First-principles data

NbS (P-6m2) by PBEsol -> elastic stiffness constant C33 395.5 GPa, elastic stiffness constant C44 129.1 GPa, Poisson's ratio (Hill) 0.270, speed of sound (longitudinal, polycrystalline) 7.078 km/s, polycrystalline transverse sound velocity 3.976 km/s, Debye characteristic temperature from elastic data 532.4 K
lithium zinc gallium oxide (LiZn2GaO4) (No. 121) by PBEsol -> compression modulus 117 GPa
strontium palladium arsenide (Sr3PdAs4) (No. 71) by PET-OMAD-S (machine-learned potential) (remark: without LO-TO splitting) -> top zone-centre optical mode 250 cm^-1
ordered LiZnP0.5Sb0.5 (No. 160) by r2SCAN (remark: without LO-TO splitting) -> top zone-centre optical mode 382 cm^-1
Cd-Y compound Cd2Y (No. 227) by PBEsol -> V/N 23 Å3/atom; vs measured: Cd2Y (P-3m1): volume 24.09 Å³/atom (diffraction)
barium zirconium manganese oxide (Ba2ZrMnO6) (No. 225) by PET-OMat-S (machine-learned potential) (remark: not the ground state) -> V/N 14 Å3/atom
BaTiF6 (Cmme) by r2SCAN -> V/N 14 Å3/atom
ordered In0.5Ga0.5BSb2 (No. 38) by PBEsol -> volumetric mass density 5.970 g cm⁻³, mean distance to the closest neighbouring atom 2.426 Å, cell length a 4.012 Å, unit-cell edge length b 8.033 Å, lattice constant c 11.97 Å, average distance from the Sb site to its first coordination shell 2.412 Å
tetraarsenic triselenide (No. 166), at 3 GPa by MACE-MPA-0+D3(BJ) (machine-learned potential) (remark: without LO-TO splitting) -> top zone-centre optical mode 247 cm^-1
Sc3RhIn3Si2 (P-62m) by BEEF-vdW -> V/N 20 Å3/atom
Sn3S3Se2Te (No. 156), on the lattice of Zr3S3Se2Te by HSE06 -> density of states within about 0.2 eV of the Fermi energy 0.116 states/eV per atom
Ti-Nb-Au compound Ti3Nb2Au (No. 123) by PBEsol -> V/N 17 Å3/atom
ordered Al0.25In0.75P0.75As0.25 (No. 6) by PET-OMAD-S (machine-learned potential) -> ΔHf -0.3 eV atom⁻¹
ordered BaZr0.5Ti0.5S3 (No. 225) by HSE06 -> electron effective mass m* 0.25 mₑ
In4Al3As2Sb5 (No. 160), +3% uniaxial strain along [0001], other dimensions held by HISS -> computed band gap Eg 0.3 eV
Nb-W-Al compound Nb2W3Al (No. 166) by vdW-DF3-opt2 -> density of states within about 0.2 eV of the Fermi energy 0.520 states/eV per atom
half-Heusler ScPdSb (No. 216) by r2SCAN -> ΔHf -1.2 eV atom⁻¹
barium zinc silicide (BaZnSi) (No. 194) by MS-PBEl -> V/N 27 Å3/atom; vs measured: volume 26.90 Å³/atom (diffraction)
La-In compound LaIn2 (No. 74) by HSE06 (remark: doubtful: it includes the strain energy of another functional's geometry) -> ΔHf -0.7 eV atom⁻¹
Te2P2Se (No. 166) by LDA -> computed minimum direct band gap 0.439 eV
ordered Ba2Sn0.5Si0.5O4 (No. 6) by HISS -> computed band gap Eg 5.7 eV
BaCuO4 (P-1) by LAK (remark: doubtful: it includes the strain energy of another functional's geometry) -> ΔHf -1.4 eV atom⁻¹
vacancy-ordered double perovskite cesium hexabromohafnate by r2SCAN -> V/N 37 Å3/atom
PtN2O2 (R-3m), +4.5% biaxial strain in the (0001) plane by MACE-MPA-0+D3(BJ) (machine-learned potential) (remark: doubtful: it relaxed to a cell whose proportions differ from the given one's by over 8%) -> E(ε) − E(0) 38.78 meV per atom, average of the two in-plane principal stresses (tension taken as positive) 8.050 GPa
rubidium silver antimonide (Rb3Ag3Sb2) (No. 166) by r2SCAN+SOC -> V/N 34 Å3/atom
Cu-Sn compound Cu3Sn (No. 194) by r2SCAN+rVV10 (remark: doubtful) -> density of states within about 0.2 eV of the Fermi energy 0.280 states/eV per atom
Ir-Ni compound IrNi4 (No. 87) by r2SCAN -> lowest ω_opt(Γ) (< 0 if imaginary) 156.9 cm^-1
gallium orthovanadate (No. 12) by HSE06 -> computed band gap Eg 3.9 eV
titanium vanadium carbide (TiVC2) (No. 166) by MACE-MPA-0 (machine-learned potential) -> V/N 9 Å3/atom
Mg3Cd2O5 (R-3m) by MS0 -> V/N 11 Å3/atom
ordered Ga0.4Al0.6As (No. 160) by GFN1-xTB (tight binding) -> lowest ω_opt(Γ) (< 0 if imaginary) 37.23 cm^-1
AsTeF (No. 186) by r2SCAN -> lowest ω_opt(Γ) (< 0 if imaginary) -52.97 cm^-1, direction-averaged optical dielectric constant 9.283, directionally averaged long-wavelength refractive index 3.047